Calculated properties

Calculations on tetragonal silver tantalate with r2SCANh yield a calculated band gap E_g of 2.95 eV.

With DFT (PBEsol), we obtain for monoclinic NaPd2O4 (sodium palladium oxide) (space group Pm) a formation energy of -0.76 eV atom⁻¹.

As measured, CuBr (F-43m) has a volume of 23.09 Å³/atom (diffraction). With r2SCAN+rVV10, we obtain for gamma-copper(I) bromide (space group F-43m) a cell volume per atom of 22.2 Å3/atom.

Calculations on hexagonal intermetallic Pt2InSn (space group P-6m2) with DFT (r2SCAN) yield a crystal density of 12.77 g/cm^3, an energy relative to the most stable decomposition products of 1 meV per atom, a cohesive energy of 4.88 eV atom⁻¹ and a total density of states (TDOS) at E_F of 0.34 per eV per atom.